First-principles data

DFT (r2SCAN) gives Hg2Cd3Se2Te3 in R3m a lowest zone-center optical phonon frequency (negative if imaginary) of 15.85 cm^-1, a directionally averaged lattice thermal conductivity κL at 300 K of 0.990 W m⁻¹ K⁻¹, a κL perpendicular to c at 300 K of 1.158 W m⁻¹ K⁻¹ and a direction-averaged lattice contribution to the thermal conductivity at 300 K with every element isotopically pure of 0.994 W m⁻¹ K⁻¹. PET-MAD-S 1.6 (machine-learned potential) gives Au2ZnGeTe4 in I-42m an isotropic shear modulus μ (Hill approximation) of 15.46 GPa, a Young's modulus (Voigt–Reuss–Hill average) of 42.10 GPa, a C11 of 61.63 GPa, a C12 of 44.19 GPa, a C13 of 44.73 GPa and a C33 of 66.39 GPa. DFT (r2SCAN) gives Heusler AlRu2Ta a lattice parameter along the a axis of 6.146 Å, a density of 11.73 g/cm^3 and an average nearest-neighbor distance of 2.661 Å. Experiment gives AlRu2Ta (Fm-3m) a = 6.13 Å (powder X-ray diffraction). hybrid DFT (HSE06) predicts that Sn2Hf2O in P4/mmm has a mean atomic volume of 19 Å³ per atom. OFR2 gives MoWNbTa in P4mm an enthalpy of formation of -0.1 eV/atom. DFT (PBEsol) predicts that Ca3TaN3 in Cmcm (remark: doubtful: two programs disagree under PBEsol) has an average ε∞ of 10.43 and a static refractive index n(0) averaged over directions of 3.229. hybrid DFT (HSE06) predicts that Ga3In2P4Sb in R3m has a calculated lowest direct bandgap of 0.304 eV. WC predicts that W5MoTa4 in P4/mmm has an electronic DOS in a window of about ±0.2 eV centered on the Fermi energy of 0.514 states/eV per atom.